Formula  Space group  Theory  Remark  Calculated bandgap [eV]  measured
ZrHf₃Se₈  No. 166  HSE06  -  0.97  -
NiCu₂GeS₄  No. 5  HSE06  -  1.19  NiCu2GeS4 (I-4): band gap 1.8 eV (film)
MoZnRbF₆  No. 74  HSE06  -  3.75  -
In₃ZnCa₃  No. 12  r2SCAN  -  0.00  -
Zn₅AuZr₄  No. 12  r2SCAN  -  0.00  -
Ba₂SiS₈O₂₈  No. 14  HSE06  -  7.14  -
Sc₅Se₄  No. 87  HSE06  -  0.00  -
FeGe₂  No. 136  r2SCAN  -  0.00  FeGe2 (I4/mcm): band gap 0 eV (metallic, no gap)
RbCsSb₂O₄  No. 5  HSE06  -  3.38  -
DyI₃  No. 12  HSE06  4f levels left out  3.53  -
Al₇Mn₅Hf  No. 44  r2SCAN  -  0.00  -
RhCsTe₂  No. 166  r2SCAN+rVV10  -  0.83  -
BaPm2PdO5  P4/mbm  r2SCAN  4f levels left out  2.67  -
K2AtF  P4/nmm  HSE06  -  4.51  -
C₉H₁₂O₈Zn  No. 2  HSE06  -  3.61  -
PuFeSr₂O₆  No. 14  HSE06  -  2.68  -
InSiSe3  C2/m  HSE06  -  1.26  -
Rh4Zn3Sn  P4/mmm  r2SCAN  -  0.00  -
LaBiOS2  P4/nmm  GW (G0W0@r2SCAN)  -  1.37  band gap 1.1 eV (layered BiS2-type, ceramic, 300 K, ultraviolet photoemission)
Ni₂Ba₂As₂N  No. 12  r2SCAN  -  0.00  -
Sc₆CuSe₃S₂  No. 12  r2SCAN  -  0.00  -
In₅Zn₃  No. 2  r2SCAN  -  0.00  -
Lu₃KF₁₀  No. 186  HSE06  -  9.32  -
Ta₁₂O₃₃As  No. 5  r2SCAN  -  0.00  -
In₂CeRbBr₆  No. 146  HSE06  -  3.82  -
Rb2TlAg2Br7  I4/mmm  HSE06  -  0.00  -
Sr2CaBN3  P4/mmm  HSE06  -  1.70  -
LiCd2GaS4  I-42m  HSE06  -  3.07  -
PdCoZr₄As₂  No. 6  r2SCAN  -  0.00  -
PdAgNaSe₂  No. 36  r2SCAN  -  0.06  -
GaPbO₂Cl  No. 11  r2SCAN+rVV10  -  3.55  -
RbAlS₂O₈  No. 12  HSE06  -  7.72  -